## tetragonal MgCuZn₂O₄ (No. 121)
GGA-PBEsol results
volumetric mass density: 5.011 g/cm^3
mean nearest-neighbour (NN) spacing: 1.965 Å
lattice parameter along the a axis: 4.505 Å
c-axis length: 9.229 Å
average distance from the Cu site to its 4 nearest neighbors: 1.972 Å

## Ti7AlN2 (Fm-3m)
r²SCAN results
volumetric mass density: 4.572 g/cm^3
mean nearest-neighbour (NN) spacing: 2.240 Å
lattice parameter along the a axis: 8.275 Å
average distance from the Al site to its 12 nearest neighbors: 2.926 Å

## tetragonal Nb₂Rh₂AlSb (No. 122)
HSE results
volumetric mass density: 8.131 g/cm^3
mean nearest-neighbour (NN) spacing: 2.577 Å
lattice parameter along the a axis: 6.041 Å
c-axis length: 12.10 Å
average distance from the Al site to its 10 nearest neighbors: 2.838 Å

## Np3Se4 (I-43d), +2.4% uniaxial strain along [001]
GGA-PBEsol results
volumetric mass density: 10.79 g/cm^3
mean nearest-neighbour (NN) spacing: 2.875 Å
minimum distance from Se to its nearest neighbors: 2.867 Å
distance from selenium to the furthest atom in its first coordination sphere: 3.295 Å
⟨ε_⊥⟩: -0.506 %

## orthorhombic Cu₂ZnGeSTe₃ (No. 38)
r²SCAN results
volumetric mass density: 5.657 g/cm^3
mean nearest-neighbour (NN) spacing: 2.406 Å
lattice parameter along the a axis: 8.362 Å
cell length b: 8.262 Å
c-axis length: 11.56 Å

## Gd2S2Te (I4/mmm)
GGA-PBEsol results
volumetric mass density: 6.412 g/cm^3
mean nearest-neighbour (NN) spacing: 2.851 Å
lattice parameter along the a axis: 4.398 Å
c-axis length: 13.56 Å
average distance from the Gd site to its 4 nearest neighbors: 2.651 Å

## monoclinic C₄H₇BrClNS₂ (No. 9)
HSE results
volumetric mass density: 1.737 g/cm^3
mean nearest-neighbour (NN) spacing: 1.364 Å
lattice parameter along the a axis: 15.56 Å
cell length b: 5.862 Å
c-axis length: 12.73 Å
β (conventional cell): 125.1 degrees

## triclinic Cd₄Sn₄PNAs₆ (No. 1)
GGA-PBEsol results
volumetric mass density: 5.731 g/cm^3
mean nearest-neighbour (NN) spacing: 2.449 Å
lattice parameter along the a axis: 7.097 Å
cell length b: 7.204 Å
c-axis length: 8.440 Å

## tetragonal LiZn₂ScO₄ (No. 121)
GGA-PBEsol results
volumetric mass density: 4.297 g/cm^3
mean nearest-neighbour (NN) spacing: 1.976 Å
lattice parameter along the a axis: 4.554 Å
c-axis length: 9.190 Å
average distance from the Sc site to its 4 nearest neighbors: 1.982 Å

## LuNiPb (P63mc)
r²SCAN results
volumetric mass density: 11.87 g/cm^3
mean nearest-neighbour (NN) spacing: 2.734 Å
lattice parameter along the a axis: 4.481 Å
c-axis length: 7.094 Å
average distance from the Ni site to its 7 nearest neighbors: 2.785 Å

## hexagonal CoNiSn (No. 189)
r²SCAN results
volumetric mass density: 9.524 g/cm^3
mean nearest-neighbour (NN) spacing: 2.527 Å
lattice parameter along the a axis: 7.031 Å
c-axis length: 2.888 Å
average distance from the Co site to its 13 nearest neighbors: 2.742 Å

## monoclinic Nb₃TeSe₅ (No. 8)
r²SCAN+D3(BJ) results
volumetric mass density: 6.512 g/cm^3
mean nearest-neighbour (NN) spacing: 2.571 Å
lattice parameter along the a axis: 13.88 Å
cell length b: 3.502 Å
c-axis length: 8.918 Å
β (conventional cell): 109.5 degrees

## rhombohedral ordered Mg₀.₈Hg₀.₂Te (No. 166)
r²SCAN results
volumetric mass density: 5.785 g/cm^3
mean nearest-neighbour (NN) spacing: 2.986 Å
lattice parameter along the a axis: 4.225 Å
c-axis length: 52.12 Å
average distance from the Te site to its 6 nearest neighbors: 2.995 Å

## Ga2InPAs2 (P3m1)
r²SCAN results
volumetric mass density: 5.073 g/cm^3
mean nearest-neighbour (NN) spacing: 2.448 Å
lattice parameter along the a axis: 4.059 Å
c-axis length: 19.96 Å
average distance from the In site to its 4 nearest neighbors: 2.562 Å

## monoclinic C₇H₅P (No. 7)
HSE06+D3 results
volumetric mass density: 1.228 g/cm^3
mean nearest-neighbour (NN) spacing: 1.164 Å
lattice parameter along the a axis: 4.036 Å
cell length b: 5.795 Å
c-axis length: 13.96 Å
β (conventional cell): 95.83 degrees

## tetragonal Ni₅Ag₂Sb (No. 139)
r²SCAN results
volumetric mass density: 9.963 g/cm^3
mean nearest-neighbour (NN) spacing: 2.568 Å
lattice parameter along the a axis: 3.869 Å
c-axis length: 14.05 Å
average distance from the Ag site to its 12 nearest neighbors: 2.708 Å

## orthorhombic NiPtSi₂ (No. 26)
r²SCAN results
volumetric mass density: 9.561 g/cm^3
mean nearest-neighbour (NN) spacing: 2.316 Å
lattice parameter along the a axis: 3.453 Å
cell length b: 5.811 Å
c-axis length: 5.365 Å
average distance from the Ni site to its 10 nearest neighbors: 2.529 Å

## La12NiAuIn4 (P-62m)
r²SCAN results
volumetric mass density: 6.936 g/cm^3
mean nearest-neighbour (NN) spacing: 3.176 Å
lattice parameter along the a axis: 9.034 Å
c-axis length: 8.068 Å
average distance from the Ni site to its 6 nearest neighbors: 2.846 Å

## orthorhombic ordered Hf₀.₅Zr₀.₅V₃N₄ (No. 69)
r²SCAN results
volumetric mass density: 7.447 g/cm^3
mean nearest-neighbour (NN) spacing: 2.058 Å
lattice parameter along the a axis: 6.050 Å
cell length b: 8.514 Å
c-axis length: 11.90 Å
average distance from the V site to its 6 nearest neighbors: 2.113 Å

## Zr2RhCo (R-3m)
r²SCAN results
volumetric mass density: 8.314 g/cm^3
mean nearest-neighbour (NN) spacing: 2.814 Å
lattice parameter along the a axis: 4.597 Å
c-axis length: 11.27 Å
average distance from the Rh site to its 8 nearest neighbors: 2.816 Å

## monoclinic ordered Al₀.₅Ga₀.₅TaO₄ (No. 8)
HSE results
volumetric mass density: 6.711 g/cm^3
mean nearest-neighbour (NN) spacing: 1.876 Å
lattice parameter along the a axis: 12.32 Å
cell length b: 3.795 Å
c-axis length: 6.519 Å
β (conventional cell): 107.7 degrees

## monoclinic Ca₂LaNbO₆ (No. 12)
HSE results
volumetric mass density: 4.762 g/cm^3
mean nearest-neighbour (NN) spacing: 2.097 Å
lattice parameter along the a axis: 9.944 Å
cell length b: 5.895 Å
c-axis length: 5.786 Å
β (conventional cell): 123.0 degrees

## tetragonal FePt₂Cd (No. 123)
GGA-PBEsol results
volumetric mass density: 15.39 g/cm^3
mean nearest-neighbour (NN) spacing: 2.667 Å
lattice parameter along the a axis: 2.831 Å
c-axis length: 7.517 Å
average distance from the Cd site to its 12 nearest neighbors: 2.867 Å

## orthorhombic Sr₂PdLiAs₂ (No. 51)
GGA-PBEsol results
volumetric mass density: 5.259 g/cm^3
mean nearest-neighbour (NN) spacing: 2.746 Å
lattice parameter along the a axis: 8.587 Å
cell length b: 4.280 Å
c-axis length: 7.534 Å

## NaInBi (P1)
GGA-PBEsol results
volumetric mass density: 6.070 g/cm^3
mean nearest-neighbour (NN) spacing: 3.017 Å
lattice parameter along the a axis: 4.651 Å
cell length b: 5.912 Å
c-axis length: 7.620 Å
d_avg (Bi site to first-shell neighbours): 3.205 Å

## monoclinic Ga₆BN₂As₅ (No. 8)
r²SCAN results
volumetric mass density: 5.542 g/cm^3
mean nearest-neighbour (NN) spacing: 2.131 Å
lattice parameter along the a axis: 12.24 Å
cell length b: 3.703 Å
c-axis length: 11.04 Å
β (conventional cell): 95.17 degrees

## Na2Sn3GeTe6 (C2/m)
r²SCAN results
volumetric mass density: 5.706 g/cm^3
mean nearest-neighbour (NN) spacing: 3.056 Å
lattice parameter along the a axis: 19.24 Å
cell length b: 4.317 Å
c-axis length: 8.966 Å
β (conventional cell): 104.2 degrees

## cubic ordered Ta₀.₅Nb₀.₅W₀.₅Mo₀.₅ (No. 216), uniaxially strained by +1.5% along [001]
r²SCAN results
volumetric mass density: 13.66 g/cm^3
mean nearest-neighbour (NN) spacing: 2.796 Å
minimum distance from Ta to its nearest neighbors: 2.796 Å
distance from tantalum to the furthest atom in its first coordination sphere: 2.796 Å
⟨ε_⊥⟩: -0.478 %
experimental value: unstrained Ta0.5Nb0.5W0.5Mo0.5 (bcc, Im-3m): density 13.75 g/cm³ (as-cast, near-equiatomic)

## Ga2SbB2As5 (Imm2)
r²SCAN results
volumetric mass density: 5.511 g/cm^3
mean nearest-neighbour (NN) spacing: 2.256 Å
lattice parameter along the a axis: 3.706 Å
cell length b: 21.14 Å
c-axis length: 5.056 Å
average distance from the Sb site to its 4 nearest neighbors: 2.716 Å

## hexagonal close-packed lanthanum
GGA-PBEsol results
volumetric mass density: 6.703 g/cm^3
mean nearest-neighbour (NN) spacing: 3.645 Å
lattice parameter along the a axis: 3.657 Å
c-axis length: 5.942 Å
average distance from the La site to its 12 nearest neighbors: 3.651 Å
experimental value: La (α, P63/mmc): density 6.17 g/cm³ (300 K)

## trigonal Ga₆N₂P₃As (No. 156)
r²SCAN results
volumetric mass density: 4.834 g/cm^3
mean nearest-neighbour (NN) spacing: 2.165 Å
lattice parameter along the a axis: 3.665 Å
c-axis length: 18.14 Å
d_avg (Ga site to first-shell neighbours): 2.234 Å

## cubic cadmium sulphide (No. 216)
r²SCAN results
volumetric mass density: 4.702 g/cm^3
mean nearest-neighbour (NN) spacing: 2.549 Å
lattice parameter along the a axis: 5.887 Å
average distance from the Cd site to its 4 nearest neighbors: 2.549 Å
experimental value: density 4.83 g/cm³ (cubic, 298 K), a = 5.818 Å